Calculated properties

Q: What does r²SCAN+U+rVV10 give for monoclinic nickel tungsten oxide?
A: The K0 is 181 GPa.
In experiments on it, the bulk modulus is 137 GPa (monoclinic wolframite, powder, high-pressure synchrotron XRD).

Task: estimate the the study of a defect in HSE06 (with r²SCAN+rVV10's lattice and size correction) result for P(Ge) in germanium monoarsenide (GeAs) (C2/c).
Answer: phosphorus donor binding energy below the conduction band edge with the HSE06 hybrid functional 0.33 eV, HSE06 defect acceptor level above the VBM 1.47 eV and HSE06 depth of the defect's deepest level from the nearer band edge 0.33 eV

Task: estimate the r2SCAN meta-GGA result for Ca3Ni2GeSi3O15 (P-1).
Answer: calculated density 4.10 g/cm³, energy relative to competing phases 58 meV atom⁻¹ and E_coh per atom 5.61 eV/atom

Q: What does r²SCAN+rVV10 give for ThHf2S6 (P-31m)?
A: The ΔHf is -1.87 eV/atom.

Q: What does r2SCAN meta-GGA give for CsAlAs2S5 (P1)?
A: The ΔHf is -0.79 eV/atom.

Task: estimate the derived from HSE06, and from the study of a defect (r²SCAN, against HSE06's band edges) result for B(Si) in CsLuSi4Te10 (I-4).
Answer: depth of the dopant acceptor level from the nearest band edge 0.85 eV

Q: What does RPBE give for the (100) surface of CeRh3B (Pm-3m)?
A: The ΔE_N (RPBE) is -0.62 eV.

Q: What does r2SCAN meta-GGA give for norbergite-type Al3BO6?
A: The calculated density is 3.77 g/cm³, the energy relative to competing phases is 15 meV atom⁻¹ and the E_coh per atom is 6.53 eV/atom.

Task: estimate the r2SCAN meta-GGA result for AgHg2GaS4 (I-42m).
Answer: magnetic moment 0.00 Bohr magnetons per atom

Q: What does r2SCAN meta-GGA give for FeCo3Sb4 (C2/m) (remark: the magnetic order is undecided)?
A: The site magnetic moment (max.) is 2.61 Bohr magnetons, the net magnetization is 0.00 T, the magnitude of the spin polarisation P at the Fermi energy is 0.00 % and the energy gain of the FM state over the most stable alternative spin configuration is -4 meV per magnetic atom.

Task: estimate the DFT (PBEsol) result for NbCoSi (Pnma).
Answer: rigidity modulus 136 GPa and Young's modulus 342 GPa

Q: What does r2SCAN meta-GGA give for Pd6Sn2B (Fm-3m)?
A: The magnetic moment is 0.00 Bohr magnetons per atom.

Task: estimate the r²SCAN+rVV10 result for ordered Ga0.25Al0.75Sb (P-43m).
Answer: calculated band gap 0.77 eV

Task: estimate the r²SCAN+rVV10 result for the (11-2) surface plane of In23MoSe30S6 (Cm) (remark: perhaps lowered by a distortion).
Answer: surface energy σ 0.41 J/m²

Task: estimate the r2SCAN meta-GGA result for CuCo5Se8 (F-43m).
Answer: site magnetic moment (max.) 1.95 Bohr magnetons, net magnetization 0.09 T, magnitude of the spin polarisation P at the Fermi energy 82 % and energy gain of the FM state over the most stable alternative spin configuration 47 meV per magnetic atom

Task: estimate the r2SCAN meta-GGA result for Pt2NiGa (Fmmm).
Answer: calculated band gap 0.00 eV

Task: estimate the r2SCAN meta-GGA result for ZrIrZn (Cmcm).
Answer: rigidity modulus 73 GPa and Young's modulus 191 GPa

Q: What does r2SCAN meta-GGA give for Ti9C2O4 (P-3c1)?
A: The atomic volume is 11.3 Å³ per atom.

Q: What does HSE06 hybrid DFT give for HfSn2O4 (P42/mbc)?
A: The calculated band gap is 2.57 eV.

Task: estimate the r²SCAN+U+rVV10 result for Li4Ni9O11 (R-3m).
Answer: calculated density 5.79 g/cm³ and energy relative to competing phases 30 meV atom⁻¹

Q: What does r2SCAN meta-GGA give for the (100) surface plane of NiSiTe (P213) (remark: on (100), next to Ni)?
A: The dissociative adsorption barrier of gas-phase H2 (r2SCAN) is 0.36 eV and the ETS for H2 dissociation in r2SCAN is 0.36 eV.

Task: estimate the DD-r²SCANH with spin-orbit coupling result for Ba2ZrTiS6 (Pc).
Answer: calculated band gap 1.35 eV

Task: estimate the HSE06 hybrid DFT result for In2Se5 (C2/c).
Answer: calculated smallest direct gap 1.92 eV

Task: estimate the r2SCAN meta-GGA result for Tc2Ga3Si (P4mm).
Answer: calculated density 8.57 g/cm³, energy relative to competing phases 100 meV atom⁻¹, E_coh per atom 4.57 eV/atom and DOS at the Fermi level 0.56 per eV per atom

Q: What does r2SCAN meta-GGA give for LiZn2Al2AsS4 (C2)?
A: The calculated band gap is 3.13 eV.

Task: estimate the G0W0 from r²SCAN (with r²SCAN's spin-orbit coupling added) result for Li2ZnSiS4 (Pc).
Answer: calculated min. direct gap (G0W0, incl. SOC) 5.52 eV and calculated Eg,dir − Eg (G0W0+SOC) 0.00 eV

Task: estimate the r2SCAN meta-GGA result for Hf2SnSi (Pmma).
Answer: ΔHf -0.47 eV/atom

Q: What does r2SCAN meta-GGA give for PdTi9O20 (I-4)?
A: The K0 is 190 GPa.

Q: What does HSE06 hybrid DFT give for Ag2TeF6 (P42/mnm)?
A: The calculated band gap is 3.98 eV.

Q: What does the study of a defect (r²SCAN+rVV10, against HSE06's band edges) give for Br(Se) in AgZnInSe3 (Cm)?
A: The defect formation enthalpy at mid-gap EF under the growth conditions most favourable to the defect is 0.52 eV.

Q: What does r2SCAN meta-GGA give for Ba2Nb4O7 (I4/mmm)?
A: The calculated density is 6.68 g/cm³, the energy relative to competing phases is 60 meV atom⁻¹, the E_coh per atom is 6.52 eV/atom and the DOS at the Fermi level is 0.23 per eV per atom.

Task: estimate the r2SCAN meta-GGA result for ScZr3C4 (Pm-3m).
Answer: magnetic moment 0.00 Bohr magnetons per atom